Crystal	Symmetry	System	Functional	Remark	Result	experiment
orthorhombic barium metaplumbate	-	ε_biax = +2.4% in the (001) plane, all other strains zero	HSE06@PBE	doubtful: the step to a band edge, which was taken from another method's bands, may not hold here	theoretical smallest direct gap 0.433 eV	-
Sr3Ca3Au2Hg2	Amm2	-1% biaxial strain in the (001) plane	GGA-PBEsol	-	energy relative to the unstrained cell 1.259 meV/atom; mean in-plane stress, positive in tension -0.614 GPa	-
Ba4MnO12Os2	R3m	-	PBE+U	-	lattice constant a 5.834 Å; lattice constant c 28.74 Å	-
Ba2SbPO6	Fm-3m	-	MACE-MPA-0 (machine-learned potential)	without LO-TO splitting	highest zone-center phonon frequency 648 cm-1	-
Na2Mn2Ge2O7	P-31m	-	PBE+U	-	volume 12.9 Å³/atom	-
Sb2Se2Te	R-3m	-	PBE+D3	-	volume 28.9 Å³/atom	Sb2Se2Te (R3m): volume = 28.79 Å³/atom (diffraction)
GeSiTa2	Immm	-	PET-OMAD-S (machine-learned potential)	without LO-TO splitting	highest zone-center phonon frequency 387 cm-1	-
Li2NbSe2	P-4m2	-	r2SCAN meta-GGA	-	lattice constant a 4.171 Å; lattice constant c 5.882 Å; density 4.296 g/cm³; mean distance to the nearest neighbour 2.549 Å; shortest distance from Li to its first shell of neighbours 2.564 Å; longest distance from Li to its first shell of neighbours 2.564 Å	-
zinc-blende GeSi	-	+1.5% (001) biaxial strain	HSE06 hybrid DFT	-	theoretical band gap 0.93 eV	Si0.5Ge0.5 (alloy, amorphous): optical gap = 1.43 eV (film, hydrogenated a-Si,Ge:H, about 50 at.% Ge, magnetron sputtered, Tauc plot)
AlB5N4P2	P3m1	-	rev-vdW-DF2	-	volume 11.6 Å³/atom	-
MgZnW2O8	P2	-	HSE06 hybrid DFT	-	theoretical band gap 4.32 eV	-
CdCl2-type cobalt chloride	R-3m	-	mBJ	-	largest spin moment on one atom 2.725 μB	ordered moment = 3.1 μB (rhombohedral, for Co, neutron diffraction)
alpha-GeTe	R3m	-	SevenNet-0 (machine-learned potential)	-	volume 28.4 Å³/atom	GeTe (Fm-3m): volume = 27.27 Å³/atom (diffraction)
Mg3SSe2	Imm2	-	DFT-LDA	-	bulk modulus 52 GPa	-
SiO2 (silica)	C2	uniaxially strained by -2% along [010]	GGA-PBEsol	-	lattice constant a 7.699 Å; lattice constant b 11.75 Å; lattice constant c 4.950 Å; density 1.950 g/cm³; mean distance to the nearest neighbour 1.620 Å; shortest distance from O to its first shell of neighbours 1.610 Å	unstrained SiO2 (amorphous, fused quartz): density = 2200 kg/m³ (298 K)
villiaumite (sodium fluoride)	-	-1% (111) biaxial strain	GGA-PBE	-	theoretical smallest direct gap 6.140 eV	unstrained NaF (NaCl structure, Fm-3m): band gap = 11.6 eV
Ag2Cl3Cs	Cmcm	-	r2SCAN meta-GGA	-	volume 30.9 Å³/atom	-
B6Mo5	Cmmm	+3% (001) biaxial strain	GGA-PBEsol	-	volume 10.1 Å³/atom	-
CaF2 (calcium fluoride)	P4/mmm	-	r2SCAN meta-GGA	doubtful: it includes the strain energy of another functional's geometry	formation energy -3.99 eV/atom	CaF2 (Fm-3m): formation enthalpy = -1220 kJ/mol (298 K)
Co2Fe3Ni	P-3m1	-	MACE-MPA-0 (machine-learned potential)	-	volume 11.7 Å³/atom	-
H6Li2O10SSe	P1	+0.8% (010) biaxial strain	GGA-PBEsol	doubtful	hole mass (harmonic mean over directions) 4.425 m_e	-
SmFe6S8	R-3	-	GGA-PBE	-	volume 15.7 Å³/atom	-
NbSTe2Y2	P-3m1	-	SCAN	-	density of states within about 0.2 eV of the Fermi level 0.707 states/eV per atom	-
SeTeW	P6_3mc	under uniaxial strain of +2% in the [11-20] direction, other dimensions fixed	DFT-LDA	-	hole mass (harmonic mean over directions) 0.910 m_e	-
Pt7Cu3	C2	-	PET-OMat-S (machine-learned potential)	-	lowest optical phonon at the zone centre (negative if imaginary) 51.29 cm⁻¹	-
V5B2Si	I4/mcm	+1% uniaxial strain along [110]	vdW-DF-cx	-	density of states within about 0.4 eV of the Fermi level 0.476 states/eV per atom	-
S7Sn3TeTi	R3m	-0.75% (0001) biaxial strain	GGA-PBE	-	energy relative to the unstrained cell 0.639 meV/atom; mean in-plane stress, positive in tension -0.493 GPa	-
In2O (indium suboxide)	Pn-3m	-	GGA-PBE	-	density of states within about 0.2 eV of the Fermi level 0.473 states/eV per atom; elastic constant C11 53.66 GPa; elastic constant C12 35.11 GPa; elastic constant C44 -11.27 GPa	-
zinc-blende mercury selenide	F-43m	-	PBE+D3	-	theoretical band gap 0.00 eV	band gap = 0.0 eV (zero-gap material)
In2N5Sc2Y	Immm	ε_biax = +2% in the (100) plane, all other strains zero	GGA-PBE	-	hole mass (harmonic mean over directions) 0.449 m_e	-
WVSe2Te2	P-6m2	-	rev-vdW-DF2	-	formation energy -0.37 eV/atom	-
NiO6Zn5	P3m1	+2% (0001) biaxial strain	GGA-PBEsol	-	density of states within about 0.4 eV of the Fermi level 0.168 states/eV per atom; spin polarisation near the Fermi level -73.18 %; largest spin moment on one atom 1.529 μB; energy relative to the unstrained cell 4.733 meV/atom; mean in-plane stress, positive in tension 3.562 GPa	-